crystal; symmetry; system; experiment; method; remark; result
ordered Ga₀.₂₅Al₀.₇₅As₀.₂₅Sb₀.₇₅; P3m1; -; -; MACE-MPA-0 (machine-learned potential); -; formation energy -0.20 eV/atom
Ca3HfZr2N6; C2/m; -; -; r²SCAN; -; hole mass (harmonic mean over directions) 0.407 m_e
Mg3 Se4 Sn1; I4̄2m; (100) face, 6.1 Å thick; -; HSE06; -; calculated smallest direct gap 1.782 eV
O3 Sr1 Ti1; P2₁/m; (100) face, 5.4 Å thick; O3 Sr1 Ti1 (cubic perovskite, Pm-3m): ionisation energy = 7.5 eV ((001) face, photoelectron spectroscopy); r²SCAN; -; ionization energy 5.21 eV
Al3 Ga3 P5 Sb1; P3m1; -; -; HSE06; -; "calculated widest gap near the Fermi level 0.445 eV; calculated gap between filled and empty levels 0.445 eV"
F6 Pb1 Zr1; -; (110)-oriented film, approximately 9 Å thick, with Cl on the outermost F sites; -; WC; -; ionization energy 7.67 eV
In2 Pt5 Rh1; Pbam; neutral platinum-on-rhodium antisite (Pt_{Rh}), 32 atoms per supercell, pure elements as reference; -; WC; doubtful: it includes the strain energy of another functional's geometry; formation energy -0.32 eV
RbGeSbBr6; P312; (11-20) surface, 10.8 Å film; -; PBEsol; -; electron affinity 4.01 eV
Ca1 Sn2 Zn2; I4/mmm; (100) face, 4.5 Å thick; -; r²SCAN; -; "mean distance to the nearest neighbour 2.699 Å; distance between the film's outermost nuclei 2.371 Å; shortest distance between two atoms 2.446 Å"
2H-CuAlO₂; P6₃/mmc; (101̄0) face, 9.9 Å thick; -; PBEsol+U; -; electron affinity 3.46 eV
Cu4 La1 S4 Te4 Y3; P1; -; -; PBEsol; -; volume 21.2 Å³/atom
ordered Hf₁.₅Ti₀.₅NiSi₂; Amm2; -; -; PBEsol; -; "longitudinal speed of sound in a polycrystal 5.822 km/s; transverse speed of sound in a polycrystal 3.360 km/s; elastic Debye temperature 451.6 K"
Sc2PdPt8Bi; I4/mmm; middle pair; -; r²SCAN; -; shortest distance between the two Pd atoms 3.957 Å
Ru2CoCu4Al; R3m; Mn substituting for Ru (next to 3 Al, 1 Co, 7 Cu and 3 Ru), 1 in 8; -; AM05; -; "density of states within about 0.4 eV of the Fermi level 0.768 states/eV per atom; spin polarisation near the Fermi level -19.64 %; net spin moment of the cell 12.72 μB; largest spin moment on one atom 3.202 μB"
BeZnS2; P-4m2; Te substituting for S, 1 in 16; -; GW (G₀W₀@HSE06); -; "calculated widest gap near the Fermi level 3.928 eV; calculated gap between filled and empty levels 3.928 eV"
Br1 Cs1; -; (101̄0)-oriented film, film thickness ~13 Å; -; HSE06; -; electron affinity 0.70 eV
Mo4 Nb1; I4/m; (101) face, 8.6 Å thick; -; HISS; doubtful: it includes the strain energy of another functional's geometry; surface energy 3.59 J/m2
Hf3 Se5 Sn2 Te5; P1; neutral vacancy on the selenium sublattice (V_{Se}) (site 5 of 5), 30-atom simulation cell; -; HISS; -; density of states within about 0.4 eV of the Fermi level 0.232 states/eV per atom
Mn2Pd3Ag4Au2; C2/m; -; -; WC; -; net magnetic moment 0.78 μB/atom
CrGaSe3; Cmc21; -; -; vdW-DF2; -; "hole mass (harmonic mean over directions) 0.560 m_e; largest spin moment on one atom 2.983 μB"
Mg2 N1 S5 Zn4; Pc; widely separated impurity pair; -; BEEF-vdW; -; "calculated widest gap near the Fermi level 2.376 eV; calculated gap between filled and empty levels 0.000 eV"
Mg1 Pd5 Te1; P4/mmm; -; -; r²SCAN; -; "lattice constant a 4.024 Å; lattice constant c 7.336 Å"
Y2FeC2; C2/m; (001) surface, 11.3 Å film; -; r²SCAN; doubtful; work function 2.26 eV
ordered W₀.₅Mo₀.₅Se₀.₅Te₁.₅; P6̄m2; tungsten-site vanadium (next to 6 Te), substitution level 1/6; -; r2SCAN+rVV10; doubtful: the moment doesn't fit the electron count, so bands are partly filled on this k-mesh; "net spin moment of the cell 0.748 μB; largest spin moment on one atom 0.796 μB"